r²SCAN predicts that In5Ga2As7 [I-4m2, tetragonal] has a lowest optical phonon at the zone centre (negative if imaginary) of 36.99 cm⁻¹.
r²SCAN gives La6N4SeS [C2/m, monoclinic] a mean distance from S to its 6 nearest neighbours of 3.005 Å and a mean distance from Se to its 6 nearest neighbours of 3.037 Å.
PET-OMat-S+D3(BJ) (machine-learned potential) predicts that Zn2SCl2 [P-3m1] has a formation energy of -1.04 eV/atom.
HSE gives AgCuZn2 [I-4m2] a calculated band gap of 0.00 eV.
r²SCAN gives Bi6WO12 [R-3, rhombohedral] (+1.5% shear deformation between [1-100] and [11-20]) a lowest optical phonon at the zone centre (negative if imaginary) of 63.00 cm⁻¹, a mean electronic relative permittivity of 6.026 and a long-wavelength refractive index (mean over directions) of 2.455.
Stillinger-Weber (force field) predicts that HgZn3S2Se2 [P3m1, trigonal] (remark: without LO-TO splitting) has a highest zone-center phonon of 450 cm-1.
BLYP gives Ba2NF [R-3m] a formation energy of -2.12 eV/atom.
DD-r²SCANH gives PbGe2Te3 [Cm, monoclinic] ((001)-plane biaxial strain: +2%) a calculated band gap of 0.78 eV.
GGA-PBEsol gives TaWO4 [P-42_1m, tetragonal] a density of 10.44 g/cm³, a mean distance to the nearest neighbour of 1.991 Å, a lattice constant a of 4.932 Å, a lattice constant c of 5.606 Å and a mean distance from the Ta site to its 6 nearest neighbours of 2.058 Å.
HSE predicts that Pb2Hg4Se3S3 [P1, triclinic] ((001) biaxial strain, ε∥ = +3%, ε⊥ = 0) has a calculated band gap of 1.83 eV.
DFT-LDA gives Ag2In3Al3 [R32] a volume of 19.2 Å³/atom.
optB86b-vdW gives MgPb2SnTeS3 [Pm] a calculated band gap of 0.36 eV.
HSE predicts that α-silver gallium oxide (uniaxial [11-20] strain of +2%, laterally clamped) (remark: without LO-TO splitting) has a highest zone-center phonon of 663 cm-1. Experimentally, unstrained AgGaO2 (3-layer polytype, R-3m) has a highest zone-centre phonon of 674 cm⁻¹ (powder, Raman).
GGA-PBEsol gives Ru2CuAl3 [Cmmm, orthorhombic] a volume of 13.0 Å³/atom.
GGA-PBEsol predicts that Cs2KRbS2 [P-4m2, tetragonal] has an electron effective mass of 0.34 m_e.
HISS predicts that HfSn2 [Cmcm, orthorhombic] has a calculated band gap of 0.00 eV.
SOGGA predicts that Ba2IrH5 [I4mm] (on the lattice of Sr2IrH5) has a calculated band gap of 0.40 eV.
GGA-PBEsol predicts that Pb4Cd2S3Se3 [C2/m, monoclinic] has a formation energy of -0.52 eV/atom.
GGA-PBEsol predicts that tetragonal perovskite SRO [I4/mcm, tetragonal] ((110)-plane biaxial strain: -1%) (remark: without LO-TO splitting) has a highest zone-center phonon of 704 cm-1.
GGA-PBEsol predicts that Cd2Zn2Se3Te [Cm] has a lowest optical phonon at the zone centre (negative if imaginary) of 38.26 cm⁻¹.
MACE-MPA-0+D3(BJ) (machine-learned potential) predicts that In4AlAs2Sb3 [Cm, monoclinic] has a formation energy of -0.10 eV/atom.
rigid-ion Morse (force field) predicts that Sn3GeO8 [P-4m2, tetragonal] ((110)-plane biaxial strain: +2%) has a volume of 12.8 Å³/atom.
r²SCAN gives Zr2S [P6_3/mmc, hexagonal] a lattice constant a of 3.447 Å, a lattice constant c of 11.92 Å, a density of 5.808 g/cm³, a mean distance to the nearest neighbour of 2.653 Å, a shortest distance from Zr to its first shell of neighbours of 2.653 Å and a longest distance from Zr to its first shell of neighbours of 2.653 Å.
GW (G0W0 from HSE06) gives LiRuF6 [P312, trigonal] ((11-20)-plane biaxial strain: +3%) a calculated band gap of 6.01 eV.